{"formula": "A15 Nb3Al", "sg": "Pm-3n", "case": "-1.5% uniaxial strain along [001], other dimensions held", "xc": "DFT-r2SCAN", "calculated energy band gap [eV]": 0.00, "measured": "unstrained Nb3Al (Pm-3n): band gap 0 eV (a metal, no gap)"}
{"formula": "C15H7Cl2N4O2", "sg": "P21/c", "case": "at 1 GPa", "xc": "HSE06+D3(BJ)", "calculated energy band gap [eV]": 0.76}
{"formula": "rhombohedral MgFe2TaO6", "sg": "R3", "xc": "DFT-HSE06", "remark": "not the ground state", "calculated energy band gap [eV]": 1.27}
{"formula": "monoclinic NiVO4", "sg": "C2/m", "case": "under uniaxial strain of -1.5% in the [010] direction", "xc": "PBEsol+DMFT", "calculated energy band gap [eV]": 0.00}
{"formula": "BaPtHgGa2", "sg": "I-4m2", "xc": "BLYP", "calculated energy band gap [eV]": 0.00}
{"formula": "trigonal NiAg3InBi", "sg": "P3m1", "xc": "DFT (LDA)", "calculated energy band gap [eV]": 0.00}
{"formula": "rhombohedral PbBr2", "sg": "R-3m", "xc": "DFT-HSE06", "calculated energy band gap [eV]": 3.36, "measured": "PbBr2 (Pnma): band gap 4.1 eV (8 K, two-photon excitation spectroscopy)"}
{"formula": "tetragonal Sc3Cu4", "sg": "I4/mmm", "xc": "HISS", "calculated energy band gap [eV]": 0.00}
{"formula": "trigonal SrPbMgH6", "sg": "P3m1", "case": "lattice parameters set to BaSrMgH6 values", "xc": "HSEsol", "calculated energy band gap [eV]": 2.31}
{"formula": "B4P3As", "sg": "P3m1", "case": "+3.6% shear strain between [11-20] and [1-100]", "xc": "DFT-HSE06", "calculated energy band gap [eV]": 1.22}
{"formula": "hexagonal InB2As3", "sg": "P63/m", "xc": "DFT-HSE06", "calculated energy band gap [eV]": 0.00}
{"formula": "orthorhombic GaInPAs", "sg": "Pmm2", "xc": "GW (G₀W₀@r2SCAN)", "calculated energy band gap [eV]": 1.14}